DFT results

At the r2SCAN level, Ag<sub>2</sub>Se in C2/m, No. 12 shows a volume of 25.8 Å³/atom. When Ag2Se (P212121) is measured, the volume is 19.86 Å³/atom (290 K, diffraction).